{"compound": "hexagonal Ni₃Pr₇", "space_group": "No. 186", "method": "DFT-r2SCAN", "average volume per atom [A^3/atom]": 27.7}
{"compound": "Sc7As3S6", "space_group": "P-31m", "method": "DFT-r2SCAN", "formation energy per atom [eV per atom]": -1.95}
{"compound": "Ti2FeHg2", "space_group": "I4/mmm", "method": "DFT-r2SCAN", "bulk modulus K [GPa]": 105}
{"compound": "monoclinic Hf₅O₉S", "space_group": "No. 14", "method": "DFT-HSE06", "theoretical band gap [eV]": 3.18}
{"compound": "ilmenite-type TaLiO₃", "space_group": "No. 148", "method": "DFT-HSE06", "theoretical band gap [eV]": 6.08, "measured": "TaLiO3 (R3c): band gap 4.71 eV (UV absorption edge)"}
{"compound": "AlNbO4", "space_group": "P3121", "system": "no spin", "method": "DFT-r2SCAN", "mass per unit volume [g/cc]": 2.81, "cohesive energy of the solid [eV per atom]": 6.54}
{"compound": "tetragonal VBO₄", "space_group": "No. 82", "method": "DFT-PBEsol", "average volume per atom [A^3/atom]": 15.0}
{"compound": "hexagonal ordered MgSe₀.₈₁₂₅S₀.₁₈₇₅(112̄1) slab", "space_group": "No. 194", "method": "DFT-r2SCAN", "γ_surf [J m-2]": 0.62}
{"compound": "hexagonal Hf₅Si₃", "space_group": "No. 193", "method": "DFT-r2SCAN", "formation energy per atom [eV per atom]": -0.79, "measured": "formation enthalpy -559 kJ/mol (298 K)"}
{"compound": "monoclinic Ga₂Ag₃O₆", "space_group": "No. 12", "method": "DFT-r2SCAN", "mass per unit volume [g/cc]": 6.80, "cohesive energy of the solid [eV per atom]": 3.77, "N(EF) [per eV per atom]": 0.191}
{"compound": "monoclinic ThPbO₄(001) slab", "space_group": "No. 4", "method": "r²SCAN+rVV10", "ionization energy (IE) calculated with a semilocal XC functional [eV]": 6.50, "electron affinity Eea calculated with a semilocal XC functional [eV]": 4.84}
{"compound": "hexagonal BeRu₃", "space_group": "No. 194", "method": "DFT-r2SCAN", "shear modulus [GPa]": 69, "tensile modulus [GPa]": 190}